DFT results

DFT (PBEsol) gives InGa4Sb5 in Imm2 (remark: without LO-TO splitting) a top optical phonon of 216 cm⁻¹.

Experimentally, Sc2Te3 (Fddd) has a volume of 29.41 Å³/atom (298 K, diffraction). HSE06 hybrid DFT predicts that Sc2Te3 in R-3c has a volume of 30.3 Å³ per atom.

DFT (PBEsol) gives FeNbF6 in Fm-3m a density of states within about 0.2 eV of the Fermi level of 0.602 states/eV per atom, a spin polarisation near the Fermi level of -100 %, a shear modulus (Hill average) of 28.80 GPa, a Young's modulus (Hill average) of 77.72 GPa, an elastic constant C11 of 182.9 GPa and an elastic constant C12 of 37.36 GPa.

HSE06+D3 predicts that Zn$_{2}$Al$_{2}$Se$_{5}$ in #164 (remark: without LO-TO splitting) has a top optical phonon of 478 cm⁻¹.

sX-LDA gives SnSi3CGe3 in P3m1 a calculated band gap of 0.00 eV.

vdW-DF-cx predicts that CoNiCuAl$_{2}$ in #156 (shear strain of +1.5% between the [0001] and [1$\bar{1}$00] directions) has a density of states within about 0.2 eV of the Fermi level of 0.572 states/eV per atom, an energy relative to the unstrained cell of 0.438 meV/atom and a shear stress of 0.710 GPa.

mBJ predicts that ZnSc$_{2}$ZrN$_{4}$ in #82 has a calculated band gap of 3.61 eV.

r2SCAN meta-GGA predicts that InGa2Al2As5 in R3m has a density of 4.744 g/cm³, a mean distance to the nearest neighbour of 2.468 Å, a lattice constant a of 4.070 Å, a lattice constant c of 49.99 Å and a mean distance from the As site to its 4 nearest neighbours of 2.496 Å.

HSE06 hybrid DFT predicts that Al$_{5}$NPAs$_{3}$ in #8 has an energy of formation of -0.66 eV per atom.

DFT-LDA gives In2Al2AsSb3 in P-4m2 an energy of formation of -0.15 eV per atom.

MS-PBEl gives AlTe in #225 (uniaxially strained by -0.75% along [001]) a volume of 24.5 Å³ per atom.

DD-PBE0+SOC gives PbTiO$_{3}$ in #11 (ε$_{biax}$ = +3% in the (100) plane) a calculated band gap of 4.28 eV.

DFT (PBEsol) gives Hg2ZnSe3 in P3m1 (at 2 GPa) a change in volume of -3.337 %.

SCAN+rVV10 predicts that BaYAg2 in P4/mmm has a density of states within about 0.4 eV of the Fermi level of 0.749 states/eV per atom.

PBEsol+DMFT predicts that Cu3Au-type Mn$_{3}$Ge (ε$_{biax}$ = +1% in the (001) plane) has a largest lasting moment of a d shell in the paramagnet of 2.946 μB and a largest instantaneous moment of a d shell of 3.271 μB.

HSE06 hybrid DFT predicts that MgHg$_{2}$Te$_{3}$ in #44 (pressurized to 2 GPa) has a lattice constant a of 4.570 Å, a lattice constant b of 13.63 Å, a lattice constant c of 6.400 Å, a density of 6.731 g/cm³, a mean distance to the nearest neighbour of 2.766 Å and a shortest distance from Hg to its first shell of neighbours of 2.796 Å.

HSE06 hybrid DFT predicts that Ti$_{4}$MoWC$_{4}$ in #6 has a density of states within about 0.2 eV of the Fermi level of 0.194 states/eV per atom.

PET-OMAD-S (machine-learned potential) predicts that In$_{2}$B$_{2}$P$_{3}$Sb in #160 has an elastic constant C44 of 32.68 GPa, a Poisson's ratio (Hill average) of 0.295, a Vickers hardness (empirical estimate) of 5.822 GPa, a longitudinal speed of sound in a polycrystal of 5.194 km/s, a transverse speed of sound in a polycrystal of 2.802 km/s and an elastic Debye temperature of 344.8 K.

PBEsol+SOC predicts that GdFe2Si2 in I4/mmm has a density of states within about 0.2 eV of the Fermi level of 0.923 states/eV per atom, a largest spin moment on one atom of 6.768 μB and a largest orbital moment on one atom, in size of 0.021 μB.

r2SCAN meta-GGA predicts that ordered MgS$_{0.5}$Se$_{0.5}$ in #156 has an energy relative to the R-3m structure of -0.26 meV/atom.

r2SCAN meta-GGA gives AgAlSnTe$_{3}$S in #1 a mean electronic relative permittivity of 8.569 and a long-wavelength refractive index (mean over directions) of 2.927.

HISS+SOC gives Mg$_{2}$IrAl$_{3}$ in #194 a density of states within about 0.4 eV of the Fermi level of 0.298 states/eV per atom.

r2SCAN meta-GGA predicts that KHg$_{2}$AlS$_{4}$ in #23 has a static permittivity of 9.1.

optB88-vdW predicts that SrZnAl$_{2}$O$_{5}$ in #5 has a mean electron mass of 0.36 electron masses.

DFT (PBEsol) predicts that FeNi$_{2}$S$_{4}$ in #12 (constrained to the FeNi$_{2}$Se$_{4}$ lattice) (remark: doubtful: it relaxed to a cell whose proportions differ from the given one's by over 8%) has a net moment of 0.27 μB per atom.

r²SCAN+D3(BJ) gives HfTi$_{2}$Te$_{6}$ in #162 (biaxially strained by -3% in the (0001) plane, cell otherwise fixed) (remark: without LO-TO splitting) a top optical phonon of 267 cm⁻¹.

r2SCAN meta-GGA gives ZnNi$_{2}$In in #123 a volume of 13.4 Å³ per atom.

HSE06 hybrid DFT predicts that Pb$_{3}$CdS$_{2}$Se$_{2}$ in #166 has an energy of formation of -0.58 eV per atom.

HSEsol gives TiMo$_{5}$Sb$_{2}$ in #115 (constrained to the TiV$_{5}$Sb$_{2}$ lattice) a calculated band gap of 0.00 eV.

HSE06 hybrid DFT gives ordered ZnS$_{0.5}$Se$_{0.5}$ in #115 (pressurized to 1.5 GPa) a lattice constant a of 3.908 Å, a lattice constant c of 11.03 Å, a density of 4.765 g/cm³, a mean distance to the nearest neighbour of 2.382 Å, a shortest distance from S to its first shell of neighbours of 2.351 Å and a longest distance from S to its first shell of neighbours of 2.351 Å.

HSE06 hybrid DFT predicts that Ti$_{6}$ReMoNi$_{4}$ in #139 has a volume of 14.0 Å³ per atom.

In the lab, unstrained Fe0.75Pt0.25 (Pm-3m) shows a saturation moment per atom of 2.15 μB. DFT (PBEsol) gives L12 Fe$_{3}$Pt (biaxially strained by +3% in the (111) plane, cell otherwise fixed) a net moment of 2.14 μB per atom.